Computed values

Co2Ta [Fd-3m]
functional: DFT-LDA
net moment: 0.14 μB per atom

PbZrO3 (lead zirconate) [P4mm], -2% (001) biaxial strain
functional: GGA-PBEsol
mean electron mass: 0.33 electron masses

VInCsF5 [Imma]
functional: PBE+U
net moment: 0.00 μB per atom

rock-salt ScAs [Fm-3m]
functional: GGA-PBE
volume: 20.7 Å³ per atom
experiment: volume 20.39 Å³/atom (diffraction)

ScInO3 [R-3c]
functional: MACE-MPA-0 (machine-learned potential)
energy of formation: -2.57 eV per atom

HfSeTe, ultrathin sheet
functional: PW91
remark: doubtful
ionization potential: 5.56 eV

Zr2InYN4 [Cmmm]
functional: GGA-PBEsol
density: 7.321 g/cm³
mean distance to the nearest neighbour: 2.302 Å
lattice constant a: 6.506 Å
lattice constant b: 9.396 Å
lattice constant c: 3.282 Å
mean distance from the Y site to its 6 nearest neighbours: 2.347 Å

NbSe2 (niobium diselenide), ultrathin sheet
functional: GGA-PBEsol
remark: without LO-TO splitting
top optical phonon: 295 cm⁻¹

TiSnPb2O6 [Fm-3m], -2.25% (001) biaxial strain
functional: GGA-PBE
hole mass (harmonic mean over directions): 0.444 m_e

ReZrS4 [P-6m2], -1% (0001) biaxial strain
functional: PBE+D3(BJ)
density of states within about 0.2 eV of the Fermi level: 0.613 states/eV per atom
energy relative to the unstrained cell: 3.123 meV/atom
mean in-plane stress, positive in tension: -2.372 GPa

IrMoSe2Te2 [P2/m]
functional: DFT-LDA
net moment: 0.08 μB per atom

Co2Si (dicobalt silicide) [Fm-3m], antiferromagnetic order between adjacent (110) planes
functional: r²SCAN
net moment: 0.00 μB per atom